Computed values

crystal, space group, case, method, remark, result, expt.
Cr₄Co₃AgO₁₂, "Im-3, no. 204", -, PBE+U, -, net magnetization 0.20 μB/atom, -
CdHgSe₂, "P-4m2, no. 115", at the lattice parameters of CdHgS₂, HSEsol, -, theoretical lowest direct band-gap energy E_dir 0.811 eV, -
CoNi₂Si₆, "Immm, no. 71", biaxially strained by +1.5% in the (001) plane, GGA-PBEsol, -, V/N 13.0 Å3/atom, -
CoFeF₅, "P2₁/c, no. 14", -, PBE+U, -, largest on-site spin moment 4.410 Bohr magnetons, -
Pb₃SeO₆, "Cmcm, no. 63", at 6 GPa, rVV10, -, hole eff. mass (directional harmonic avg.) 1.398 m0, -
CaCu5-type SrCu₅, -, -, PET-OMAD-S (machine-learned potential), without LO-TO splitting, ω_max(Γ) 244 cm-1, -
Ga₂AlN₃, "P3m1, no. 156", biaxially strained by -0.8% in the (10-10) plane, GGA-PBEsol, -, V/N 10.9 Å3/atom, -
InAlP₂, "R3m, no. 160", -1.2% uniaxial strain parallel to [11-20], SevenNet-l3i5 (machine-learned potential), -, V/N 23.4 Å3/atom, -
W₆Ag, "Fmmm, no. 69", biaxially strained by -0.8% in the (100) plane, GGA-PBE, doubtful, strain-induced change in total energy 2.549 meV/atom, -
LiSnTeSe, "R3m, no. 160", -, PET-OMat-S (machine-learned potential), -, formation energy -0.60 eV per atom, -
ZrNi₃GeSi₃, "Pm, no. 6", -, GGA-PBEsol, -, average DOS within approximately ±0.2 eV of the Fermi level 0.383 states/eV per atom, -
Re2CuAl, Pmmm, -, RPBE, doubtful: it includes the strain energy of another functional's geometry, formation energy 0.27 eV per atom, -
YN, "F-43m, no. 216", -, r2SCAN+rVV10, -, V/N 18.2 Å3/atom, YN (Fm-3m): volume = 14.65 Å³/atom (diffraction)
RbMn2F7, Cmmm, -, PBE+U, -, net magnetization 0.00 μB/atom, -
GaSe, "I4/mcm, no. 140", -1.2% uniaxial strain parallel to [110], r2SCAN meta-GGA, -, unit-cell parameter a 7.759 Å; unit-cell parameter c 6.277 Å; ρ 5.228 g/cc; ⟨d_NN⟩ 2.606 Å; minimum distance from Ga to its nearest neighbors 2.426 Å; first-shell Ga bond distance (max.) 3.296 Å, unstrained GaSe (hexagonal): density = 5.03 g/cm³ (300 K)
GaSc2N3, P3m1, -, GGA-PBE, -, m_e* 0.25 m0, -
Al4MgZnO8, F-43m, "+2% biaxial strain in the (111) plane, other dimensions held", rigid-ion Morse (force field), -, strain-induced change in total energy 11.53 meV/atom; mean in-plane stress (negative in compression) 9.439 GPa, -
TiTaNb2N4, P3m1, +3% biaxial strain in the (0001) plane, r2SCAN meta-GGA, -, unit-cell parameter a 3.046 Å; unit-cell parameter c 10.79 Å; ρ 9.011 g/cc; ⟨d_NN⟩ 2.206 Å; minimum distance from N to its nearest neighbors 2.185 Å; first-shell N bond distance (max.) 2.245 Å, -
CuMg₄As₃, "P-6m2, no. 187", -, MACE-MPA-0 (machine-learned potential), -, formation energy -0.25 eV per atom, -
MgCN₂, "R-3m, no. 166", -, optB88-vdW, -, lowest zone-centre optic mode frequency (negative when imaginary) 255.2 cm-1, -
Pb₂BiNbO₆, "P4/mmm, no. 123", -, DFT-LDA, doubtful: it includes the strain energy of another functional's geometry, formation energy -1.74 eV per atom, -
YSiGeNbO8, I-4m2, -, GGA-PBE, -, theoretical energy gap 2.69 eV, -
PdNiSi₂, "Pmm2, no. 25", -2.25% uniaxial strain parallel to [001], r2SCAN meta-GGA, -, average DOS within approximately ±0.4 eV of the Fermi level 0.252 states/eV per atom, -
Pb₃Ti₂SnO₉, "P4mm, no. 99", biaxially strained by +2% in the (100) plane, HSE06 hybrid DFT, -, theoretical energy gap 2.89 eV, -
AuAlSeTe, "R3m, no. 160", -, SevenNet-0 (machine-learned potential), -, formation energy -0.38 eV per atom, -
BeHg₂S₂Se, "P3m1, no. 156", -, GGA-PBE, -, V/N 23.6 Å3/atom, -
Ca2TiSnO6, P4/mmm, -, rigid-ion Morse (force field), -, G_Hill 98.54 GPa; modulus of elasticity (Hill average) 247.2 GPa; elastic stiffness coefficient c11 302.5 GPa; elastic stiffness coefficient c12 104.3 GPa; elastic stiffness coefficient c13 99.02 GPa; elastic stiffness coefficient c33 300.6 GPa, -
27R-SiC, -, -, GGA-PBEsol, -, unit-cell parameter a 3.080 Å; unit-cell parameter c 68.04 Å; ρ 3.216 g/cc; ⟨d_NN⟩ 1.886 Å; smallest separation between any silicon atom and another atom 1.885 Å, "a = 3.073, c = 67.86 Å (27R), density = 3.21 g/cm³ (27R)"
Ba2TiZrO6, P4/mmm, at 4.5 GPa, GGA-PBEsol, -, theoretical lowest direct band-gap energy E_dir 2.031 eV, -
Cs₂ZrPCl, "P-6m2, no. 187", -, DFT-LDA, -, V/N 36.9 Å3/atom, -
TiCl₃, "P-31m, no. 162", -, MACE-MPA-0 (machine-learned potential), doubtful: it includes the strain energy of another functional's geometry, formation energy -1.72 eV per atom, TiCl3 (phase not stated): formation enthalpy = -165 kcal/mol (298 K)
BaAl₂ZrO₆, "P4/mmm, no. 123", -, GW (G0W0@PBE), -, theoretical lowest direct band-gap energy E_dir 3.574 eV, -